DFT results

MACE-MPA-0 (machine-learned potential) predicts that the (010) surface of ordered Sc0.6In0.4N (#71) (6.9 Å film) has a surface energy of 1.08 J/m2. PET-OMat-S (machine-learned potential) gives a neutral S vacancy (next to 3 V) in WVS4 (P-6m2) (24-atom cell, from the pure elements) (remark: doubtful: it includes the strain energy of another functional's geometry) an energy of formation of 1.67 eV. GGA-PBE predicts that InGa2N3 (Cm) (remark: doubtful: it includes the strain energy of another functional's geometry) has an E_form of -0.17 eV/atom. HSE06@PBE predicts that neutral O at an interstitial site in gallium aluminum nitride (Ga2AlN3) (#119) (30-atom cell) has a calculated widest gap in the density of states around EF of 3.529 eV and a calculated ε(lowest unoccupied) − ε(highest occupied) of 3.529 eV. In experiments on Ga2AlN3 (alloy, P63mc), the band gap is 4.09 eV (film, photoluminescence peak). GGA-PBE predicts that the (10-10) surface of intermetallic CoNi2Al3 (#164) (14.0 Å film) has a vacuum work function of 4.21 eV. GGA-PBE predicts that the (100) surface of BaS2 (Cmmm) (4.3 Å film) has a mean NN distance of 2.411 Å, a distance between the top and bottom atomic planes of the slab of 2.028 Å and a smallest interatomic separation of 2.149 Å. DFT-LDA gives neutral Be on the Ni site in beryllium nickel silicide (Be4NiSi) (#216) (24-atom cell) an average DOS within approximately ±0.4 eV of the Fermi level of 0.235 states/eV per atom. GGA-PBE predicts that neutral Al on the Cu site in intermetallic AlCu (#12) (36-atom cell, Al-rich) has an energy of formation of -0.36 eV. r²SCAN predicts that neutral Zn on the Mo site in double perovskite Ba2MoO6Zn (40-atom cell) has an avg. 1NN radial relaxation around the defect (+ outward, − inward) of 0.140 Å and a maximum displacement of a host atom from its unrelaxed position of 0.140 Å. GGA-PBE gives a substitutional Li dopant in a sheet of C (carbon) (1 in 32) (remark: doubtful) a vacuum work function of 3.38 eV. BLYP predicts that a neutral Cr-site vacancy in CrN (chromium mononitride) (#139) (32-atom cell) has an average DOS within approximately ±0.4 eV of the Fermi level of 0.673 states/eV per atom, a spin polarization near EF of 6.31 %, a total spin moment ms of the cell of 1.365 μ_B and a maximum spin magnetic moment on a single atom of 2.060 μ_B. PBE+D3(BJ) predicts that 3R-MoS2 (R3m) has an atomic volume of 17.2 Å³ per atom. Experiment gives it a volume of 17.68 Å³/atom (diffraction). revPBE predicts that Mg2Cd3ZnO6 (C2/m) has a calculated bandgap energy of 0.66 eV. GGA-PBEsol predicts that AuBr2IRb (#2) (remark: doubtful) has a mean nearest-neighbor distance dNN(Br) of 2.453 Å. GGA-PBE gives the (10-10) surface of wurtzite indium(III) phosphide (3.6 Å film) a mean NN distance of 2.515 Å, a distance between the top and bottom atomic planes of the slab of 1.846 Å and a smallest interatomic separation of 2.515 Å. GGA-PBE predicts that the (11-20) surface of ordered Sn0.25Si0.25Ge0.5 (#156) (6.2 Å film, hydrogen-capped) has an E_vac − E_CBM of 3.19 eV. r2SCAN+D3(BJ) gives the (100) surface of La4N2S3 (#58) (6.8 Å film) an E_vac − E_CBM of 3.09 eV. DFT-LDA gives indium aluminum sulfide (InAlS3) (#155) an atomic volume of 19.1 Å³ per atom. r2SCAN+SOC predicts that neutral Ga on the Lu site in lutetium aluminum gallium boride (Lu2AlGaB8) (#38) (24-atom cell) has an average DOS within approximately ±0.4 eV of the Fermi level of 0.149 states/eV per atom. PET-OMat-S (machine-learned potential) predicts that the (11-20) surface of potassium lithium niobium selenide (KLiNb2Se4) (#164) (3.5 Å film) has a surface energy of 0.72 J/m2. HSE06@PBE predicts that the (100) surface of Ge2Si (#12) (5.9 Å film, hydrogen-capped) has a valence band maximum below the vacuum level of 4.88 eV. DFT-LDA gives a S dopant on a N site in rock-salt hafnium mononitride (#225) (1 in 16) (remark: doubtful: it includes the strain energy of another functional's geometry) a substitution energy of 3.31 eV. PBE+D3(BJ) gives titanium tin sulfide (TiSnS4) (#10) an atomic volume of 20.4 Å³ per atom. optB88-vdW predicts that the (11-20) surface of BiSeTeTl (#160) (8.7 Å film) (remark: doubtful: it includes the strain energy of another functional's geometry) has a surface energy of 0.42 J/m2. GGA-PBEsol predicts that the (110) surface of titanium tantalum oxide (TiTaO4) (#109) (9.5 Å film) has a mean NN distance of 1.900 Å, a distance between the top and bottom atomic planes of the slab of 9.027 Å and a smallest interatomic separation of 1.820 Å. GGA-PBE predicts that neutral Si on the Ge site in ordered Ge1.5Si1.5N4 (#146) (28-atom cell, from the pure elements) has an energy of formation of -2.46 eV. r²SCAN gives the (10-11) surface of hexagonal GST-124 (11.2 Å film) a vacuum work function of 4.91 eV. GGA-PBE gives the (110) surface of intermetallic LiCrRu2 (#225) (8.2 Å film) (remark: doubtful) a surface energy of 2.15 J/m2. GGA-PBEsol gives the (100) surface of indium gallium aluminum arsenide (InGaAlAs3) (#44) (6.2 Å film) a surface energy of 0.71 J/m2. r2SCAN+D3(BJ) gives SnGeBi4Te8 (Cm) an atomic volume of 33.5 Å³ per atom. GGA-PBE gives the (001) surface of karrooite (magnesium dititanate) (#63) (15.2 Å film) an E_vac − E_CBM of 3.94 eV. GGA-PBEsol predicts that the (110) surface of Hf2ZrCN2 (I4mm) (9.1 Å film) has an average DOS within approximately ±0.2 eV of the Fermi level of 0.204 states/eV per atom.